Task: estimate the PBE+D3 result for CaWO4 in I41/a (remark: of the electrons alone, at long wavelengths).
Answer: index of refraction (n) 1.95 and linear birefringence 0.0165
Experiment gives it a refractive index of 1.92 (scheelite, at 589 nm, mean index) and a size of the birefringence of 0.016 (scheelite, single crystal, at 589 nm).

Q: What does B3LYP give for ThSi2-type BaGe2 in I41/amd?
A: The lattice parameter along the a axis is 4.921 angstrom and the c-axis length is 14.916 angstrom.
As measured, BaGe2 (I41/amd) has a = 4.755, c = 14.731 Å (diffraction).

Task: estimate the r2SCAN0 result for monoclinic AsNb2Rb3Se11 in Cc (geometry optimized at the r²SCAN+rVV10 level).
Answer: theoretical minimum direct band gap 2.85 eV

Q: What does r²SCAN give for γ-CuI in F-43m?
A: The average volume per atom is 28 Å3/atom.
Experiment gives it a volume of 27.74 Å³/atom (diffraction).

Task: estimate the vdW-DF-cx result for bct indium metal.
Answer: orientation-averaged shear modulus G 8.54 GPa, Young's modulus (isotropic average) 24.0 GPa, isotropic Poisson ratio ν 0.408, C11 66.4 GPa, C12 26.4 GPa and C13 38.7 GPa
Experiment gives In (I4/mmm) a shear modulus of 3.63 GPa (A6 (tetragonal)), a Young's modulus of 10.69 GPa (A6 (tetragonal)), a Poisson's ratio of 0.455 (A6 (tetragonal)), a C11 of 45.35 GPa (bct, single crystal, 300 K), a C12 of 39.5 GPa (single crystal, 293 K) and a C13 of 41 GPa (tetragonal, In type).

Task: estimate the vdW-DF3-opt2 result for rock-salt PbSe in Fm-3m.
Answer: bulk elastic modulus 52 GPa
When PbSe (Fm-3m) is measured, the bulk modulus is 47.9 GPa (rock salt, 298 K, high-pressure neutron powder diffraction).

Q: What does r²SCAN give for chalcopyrite copper gallium selenide?
A: The average volume per atom is 22 Å3/atom.
When it is measured, the volume is 21.76 Å³/atom (293 K, diffraction).

Task: estimate the vdW-DF2 result for C14 zirconium dialuminide in P63/mmc.
Answer: lattice parameter along the a axis 5.339 angstrom and c-axis length 8.863 angstrom
Experimentally, it has a = 5.282, c = 8.748 Å (Zn2Mg type).

Q: What does PBE+U give for brownmillerite dicalcium ferrite?
A: The average volume per atom is 13 Å3/atom.
In experiments on it, the volume is 12.40 Å³/atom (diffraction).

Task: estimate the r²SCAN result for CuAl2-type iron hemiboride.
Answer: magnetic moment per atom 1.6 Bohr magnetons per atom
Experimentally, it has a saturation moment per atom of 1.27 μB (CuAl2 type).

Task: estimate the r2SCANh result for Ag7AsS6 in P213 (on the r2SCAN structure).
Answer: theoretical minimum direct band gap 1.42 eV

Task: estimate the rVV10 result for HfRh in Pm-3m.
Answer: spin magnetic moment of Rh 0.00 Bohr magnetons